{"formula": "CsCl-type IRb", "xc": "DFT-PBEsol", "calculated largest spacing between adjacent energy levels near the Fermi level [eV]": 3.419, "calculated electronic gap between occupied and empty levels [eV]": 3.419, "experiment": "IRb (rocksalt, Fm-3m): band gap = 6.1 eV"}
{"formula": "CNa4O6Zr", "sg": "C2, no. 5", "case": "(100) surface plane, t_film = 9.3 Å", "xc": "HSE06@PBE", "ionisation energy [eV]": 5.6}
{"formula": "rock-salt MgS", "case": "Sb_S defect, 1 out of 27", "xc": "DFT-r2SCAN", "net spin magnetic moment per cell [Bohr magnetons]": 1, "maximum local spin moment [Bohr magnetons]": 0.261}
{"formula": "Cd2NF", "sg": "R-3m", "case": "(11-20) surface, 3.5 Å film", "xc": "DFT (LDA)", "N(E) within ~0.2 eV of E_F [states/eV per atom]": 0.359}
{"formula": "CoFe2Pd", "sg": "P4/mmm, no. 123", "case": "(110) surface plane, t_film = 5.8 Å", "xc": "DFT-PBE", "average nearest-neighbor distance ⟨d_NN⟩ [angstrom]": 2.464, "separation of the film's two opposite outermost atomic planes [angstrom]": 3.950, "min. internuclear distance [angstrom]": 2.369}
{"formula": "hcp Mg", "sg": "P63/mmc", "case": "Ag substituting for Mg, 4.17% Ag", "xc": "DFT-PBE", "N(E) within ~0.4 eV of E_F [states/eV per atom]": 0.376}
{"formula": "perovskite CdCsF3", "xc": "PET-MAD-S 1.6 (machine-learned potential)", "Hill-averaged shear modulus G_H [GPa]": 26.73, "VRH Young's modulus [GPa]": 70.14, "c11 [GPa]": 106.6, "c12 [GPa]": 39.90, "c44 [GPa]": 23.05, "experiment": "shear modulus = 28.5 GPa (single crystal), C11 = 107.8 GPa (elastic wave velocities), C12 = 40.5 GPa (elastic wave velocities), C44 = 25 GPa (elastic wave velocities)"}
{"formula": "rock-salt NSc", "case": "(110) surface plane, t_film = 8.0 Å", "xc": "DFT-PBE", "N(E) within ~0.2 eV of E_F [states/eV per atom]": 0.109}
{"formula": "AuCoCuPt", "sg": "Pmm2, no. 25", "xc": "EAM (force field)", "Hill-averaged shear modulus G_H [GPa]": 52.60, "VRH Young's modulus [GPa]": 144.2, "ν_VRH": 0.371, "longitudinal acoustic velocity (polycrystalline average) [km s⁻¹]": 4.021, "transverse sound velocity v_t of the polycrystalline aggregate [km s⁻¹]": 1.819, "Debye temperature Θ_D from the average sound velocity [K]": 256.9}
{"formula": "CdAs", "sg": "Pbca", "case": "(010) surface, 7.8 Å film", "xc": "DFT-PBEsol", "average nearest-neighbor distance ⟨d_NN⟩ [angstrom]": 2.550, "separation of the film's two opposite outermost atomic planes [angstrom]": 5.487, "min. internuclear distance [angstrom]": 2.476}
{"formula": "N4O3Si3Y2", "sg": "P-42_1m, no. 113", "case": "(100) surface plane, t_film = 11.4 Å", "xc": "DFT-r2SCAN", "ionisation energy [eV]": 4.7}
{"formula": "ordered Mg0.2Hg0.8S", "sg": "I-4m2, no. 119", "xc": "DFT-PBEsol", "c44 [GPa]": 24.14}
{"formula": "B20 RuSi", "case": "(001) surface plane, t_film = 9.5 Å", "xc": "PET-MAD-S 1.6 (machine-learned potential)", "surface energy per unit area [J/m2]": 2.3}
{"formula": "C3Hf2Ti", "sg": "I4/mmm, no. 139", "xc": "DFT-PBEsol", "cell volume per atom [Å3/atom]": 12}
{"formula": "Br6Cl2HfTi", "sg": "P2, no. 3", "xc": "PBE+D3(BJ)", "remark": "doubtful", "directionally averaged hole effective mass (harmonic mean) [m_e]": 1.299}
{"formula": "fluorite-type AuGa2", "case": "neutral Ga_Au defect, simulation box of 24 atoms", "xc": "DFT-r2SCAN", "remark": "doubtful", "N(E) within ~0.4 eV of E_F [states/eV per atom]": 0.303}
{"formula": "VNbS4", "sg": "Cmmm", "case": "(100) surface, 4.1 Å film", "xc": "DFT-PBEsol", "surface energy per unit area [J/m2]": 0.9}
{"formula": "Al3As2P", "sg": "Cmc2_1, no. 36", "xc": "DFT-PBE", "remark": "doubtful", "electron effective mass m* [m_e]": 0.32}
{"formula": "Ga3AlAs3Sb", "sg": "P3m1", "case": "Sn substituting for Ga (site 3 of 3), 1 in 12", "xc": "LAK", "remark": "doubtful: it includes the strain energy of another functional's geometry", "energy of substitution [eV]": 1.5}
{"formula": "NiAs-type CrTe", "sg": "P63/mmc", "case": "(10-10) surface, 14.0 Å film", "xc": "DFT-PBEsol", "surface energy per unit area [J/m2]": 0.6}
{"formula": "BaMn2As2", "sg": "I4/mmm", "xc": "AM05", "remark": "not the ground state", "N(E) within ~0.2 eV of E_F [states/eV per atom]": 0.757, "near-E_F spin polarization [%]": -18.12, "maximum local spin moment [Bohr magnetons]": 2.009, "experiment": "ordered moment = 3.88 μB (tetragonal ThCr2Si2-type, for Mn, 10 K, neutron powder diffraction)"}
{"formula": "Co", "case": "(111) film, about 14 Å thick, with Pt for the outermost Co", "xc": "DFT-PBE", "N(E) within ~0.2 eV of E_F [states/eV per atom]": 1.059, "near-E_F spin polarization [%]": -69.51, "maximum local spin moment [Bohr magnetons]": 1.804}
{"formula": "InGaS2", "sg": "R3m", "case": "sheet, 4 layers", "xc": "PBE+D3(BJ)", "remark": "doubtful", "CBM depth below vacuum [eV]": 5.3}
{"formula": "MoP3TaW", "sg": "P3m1, no. 156", "case": "neutral V_Ta defect, simulation box of 24 atoms", "xc": "optB88-vdW", "N(E) within ~0.4 eV of E_F [states/eV per atom]": 0.355}